DFT results

formula & symmetry & functional & atomic volume [Å^3/atom] & measured \\
\hline
AgCuGa2O4 & P-6m2 & MACE-MPA-0 (machine-learned potential) & 12.0 & - \\
SnO2 & Ibam & DFT (PBEsol) & 17.1 & SnO2 (P42/mnm): volume = 11.92 Å³/atom (diffraction) \\